Ni2MnGa (space group Fm-3m) was studied in DFT-r2SCAN, where its site magnetic moment (max.) equals 3.65 Bohr magnetons, its net magnetization equals 1.15 T, its abs(P(E<sub>F</sub>)) equals 57 % and its FM stabilisation energy against the most favourable competing order equals 40 meV per magnetic atom. Measurements on it find an ordered moment of 3.84 μB (L2_1 austenite, for Mn, neutron diffraction) and a saturation magnetisation of 0.603 T (Heusler, 290 K).
Co<sub>2</sub>O(SO<sub>4</sub>) (space group No. 12) was studied in DFT-r2SCAN, where its site magnetic moment (max.) equals 2.56 Bohr magnetons, its net magnetization equals 0.39 T and its FM stabilisation energy against the most favourable competing order equals -18 meV per magnetic atom.
TiNbFe<sub>3</sub>Al (space group No. 186) was studied in DFT-r2SCAN, where its site magnetic moment (max.) equals 2.15 Bohr magnetons, its net magnetization equals 0.59 T and its abs(P(E<sub>F</sub>)) equals 47 %.
Eu<sub>3</sub>Sn (space group No. 221) was studied in DFT-r2SCAN, where its site magnetic moment (max.) equals 7.10 Bohr magnetons, its net magnetization equals 1.99 T, its abs(P(E<sub>F</sub>)) equals 51 % and its FM stabilisation energy against the most favourable competing order equals 30 meV per magnetic atom.
Within DFT-PBE, Eu2PCl (space group R-3m) is found to have a site magnetic moment (max.) of 6.74 Bohr magnetons, a net magnetization of 1.50 T, an abs(P(E<sub>F</sub>)) of 89 % and a FM stabilisation energy against the most favourable competing order of 4 meV per magnetic atom.
K<sub>9</sub>Mn<sub>2</sub>As<sub>2</sub>F<sub>7</sub> (space group No. 139) was studied in DFT-r2SCAN, where its site magnetic moment (max.) equals 3.81 Bohr magnetons, its net magnetization equals 0.00 T, its abs(P(E<sub>F</sub>)) equals 0.0 % and its FM stabilisation energy against the most favourable competing order equals -533 meV per magnetic atom.
Within DFT-r2SCAN, CuH<sub>2</sub>F<sub>4</sub> (space group No. 14) is found to have a site magnetic moment (max.) of 0.78 Bohr magnetons, a net magnetization of 0.00 T and a FM stabilisation energy against the most favourable competing order of -7 meV per magnetic atom.
Within DFT-r2SCAN, KSrOsTcO<sub>6</sub> (space group No. 216) is found to have a site magnetic moment (max.) of 1.35 Bohr magnetons and a net magnetization of 0.00 T.
Within DFT-r2SCAN, Li3Mn4Ni4Ge4 (space group R3m) is found to have a site magnetic moment (max.) of 3.69 Bohr magnetons, a net magnetization of 0.93 T, an abs(P(E<sub>F</sub>)) of 38 % and a FM stabilisation energy against the most favourable competing order of 66 meV per magnetic atom.
Within DFT-r2SCAN, K2CrO3 (space group Cmc21) (remark: the magnetic order is undecided) is found to have a site magnetic moment (max.) of 1.49 Bohr magnetons, a net magnetization of 0.21 T and a FM stabilisation energy against the most favourable competing order of 0.0 meV per magnetic atom.
Within r2SCAN+U, SrCoGeO<sub>4</sub> (space group No. 9) is found to have a site magnetic moment (max.) of 2.46 Bohr magnetons, a net magnetization of 0.00 T and a FM stabilisation energy against the most favourable competing order of -1 meV per magnetic atom.
Within r2SCAN+U, Mn<sub>2</sub>OF<sub>2</sub> (space group No. 15) is found to have a site magnetic moment (max.) of 4.08 Bohr magnetons, a net magnetization of 0.00 T and a FM stabilisation energy against the most favourable competing order of -60 meV per magnetic atom.
VP<sub>4</sub> (space group No. 15) was studied in r2SCAN+rVV10, where its site magnetic moment (max.) equals 1.55 Bohr magnetons, its net magnetization equals 0.00 T and its FM stabilisation energy against the most favourable competing order equals -122 meV per magnetic atom.
Within DFT-r2SCAN, Rb2Ni5Se5 (space group Pmmm) is found to have a site magnetic moment (max.) of 0.46 Bohr magnetons, a net magnetization of 0.00 T, an abs(P(E<sub>F</sub>)) of 0.0 % and a FM stabilisation energy against the most favourable competing order of -16 meV per magnetic atom.
Within DFT-r2SCAN, BaVHO<sub>2</sub> (space group No. 123) is found to have a site magnetic moment (max.) of 1.38 Bohr magnetons, a net magnetization of 0.00 T and a FM stabilisation energy against the most favourable competing order of -137 meV per magnetic atom.
PuCoH<sub>8</sub> (space group No. 225) was studied in DFT-r2SCAN, where its site magnetic moment (max.) equals 4.95 Bohr magnetons, its net magnetization equals 0.00 T, its abs(P(E<sub>F</sub>)) equals 0.0 % and its FM stabilisation energy against the most favourable competing order equals -62.3 meV per magnetic atom.
cubic perovskite BaVO<sub>3</sub> was studied in DFT-r2SCAN, where its site magnetic moment (max.) equals 0.87 Bohr magnetons, its net magnetization equals 0.19 T and its abs(P(E<sub>F</sub>)) equals 100 %.
KCu<sub>3</sub>V<sub>4</sub>O<sub>12</sub> (space group No. 204) was studied in DFT-r2SCAN, where its site magnetic moment (max.) equals 0.52 Bohr magnetons, its net magnetization equals 0.00 T and its abs(P(E<sub>F</sub>)) equals 100 %.
Within DFT-PBEsol, UPS (space group No. 129) (remark: the magnetic order is undecided) is found to have a site magnetic moment (max.) of 1.63 Bohr magnetons, a net magnetization of 0.43 T, an abs(P(E<sub>F</sub>)) of 78 % and a FM stabilisation energy against the most favourable competing order of 2 meV per magnetic atom. Measurements on UPS (P4/nmm) find an ordered moment of 1.6 μB (ZrSiS type, for U) and a saturation moment per atom of 0.3433 μB (single crystal, 20 K, vibrating-sample magnetometry).
Ac2NiTcO6 (space group P21/c) was studied in r2SCAN+U, where its site magnetic moment (max.) equals 1.64 Bohr magnetons, its net magnetization equals 0.00 T and its FM stabilisation energy against the most favourable competing order equals -119 meV per magnetic atom.
Co2NiPd (space group P4/nmm) was studied in DFT-r2SCAN, where its site magnetic moment (max.) equals 2.08 Bohr magnetons, its net magnetization equals 1.19 T, its abs(P(E<sub>F</sub>)) equals 66 % and its FM stabilisation energy against the most favourable competing order equals 62 meV per magnetic atom.
GdS<sub>2</sub> (space group No. 14) was studied in r2SCAN+rVV10, where its site magnetic moment (max.) equals 6.97 Bohr magnetons, its net magnetization equals 0.00 T and its FM stabilisation energy against the most favourable competing order equals -3 meV per magnetic atom.
LaCo<sub>3</sub>PtBe<sub>4</sub> (space group No. 107) was studied in DFT-r2SCAN, where its site magnetic moment (max.) equals 1.27 Bohr magnetons, its net magnetization equals 0.00 T, its abs(P(E<sub>F</sub>)) equals 0.0 % and its FM stabilisation energy against the most favourable competing order equals -5 meV per magnetic atom.
Within DFT-r2SCAN, CuSbF<sub>7</sub> (space group No. 74) is found to have a site magnetic moment (max.) of 0.75 Bohr magnetons and a net magnetization of 0.00 T.
Sc3Hf6Co2Ni6 (space group P-31m) was studied in DFT-r2SCAN, where its site magnetic moment (max.) equals 1.30 Bohr magnetons, its net magnetization equals 0.00 T, its abs(P(E<sub>F</sub>)) equals 0.0 % and its FM stabilisation energy against the most favourable competing order equals -30 meV per magnetic atom.
Within DFT-PBE, LiFe<sub>6</sub>Ge<sub>4</sub> (space group No. 166) is found to have a site magnetic moment (max.) of 1.98 Bohr magnetons, a net magnetization of 0.00 T, an abs(P(E<sub>F</sub>)) of 0.0 % and a FM stabilisation energy against the most favourable competing order of -35 meV per magnetic atom.
Ni<sub>2</sub>HfS<sub>4</sub> (space group No. 12) was studied in r2SCAN+rVV10, where its site magnetic moment (max.) equals 1.31 Bohr magnetons, its net magnetization equals 0.00 T and its FM stabilisation energy against the most favourable competing order equals -72 meV per magnetic atom.
Within r2SCAN+U, CoFe4AlO8 (space group R3m) is found to have a site magnetic moment (max.) of 3.99 Bohr magnetons, a net magnetization of 0.63 T and a FM stabilisation energy against the most favourable competing order of -83 meV per magnetic atom.
Within DFT-r2SCAN, MoMn<sub>3</sub>B<sub>4</sub> (space group No. 25) is found to have a site magnetic moment (max.) of 2.54 Bohr magnetons, a net magnetization of 1.13 T, an abs(P(E<sub>F</sub>)) of 7 % and a FM stabilisation energy against the most favourable competing order of 8 meV per magnetic atom.
PbFeF<sub>5</sub> (space group No. 15) was studied in r2SCAN+U, where its site magnetic moment (max.) equals 4.04 Bohr magnetons, its net magnetization equals 0.00 T and its FM stabilisation energy against the most favourable competing order equals -42 meV per magnetic atom.
Within r2SCAN+rVV10, OsOBr (space group No. 13) is found to have a site magnetic moment (max.) of 0.35 Bohr magnetons, a net magnetization of 0.00 T and a FM stabilisation energy against the most favourable competing order of -183 meV per magnetic atom.
Within DFT-r2SCAN, Ce<sub>3</sub>Pt<sub>2</sub> (space group No. 148) is found to have a site magnetic moment (max.) of 1.05 Bohr magnetons, a net magnetization of 0.33 T, an abs(P(E<sub>F</sub>)) of 29 % and a FM stabilisation energy against the most favourable competing order of 4 meV per magnetic atom.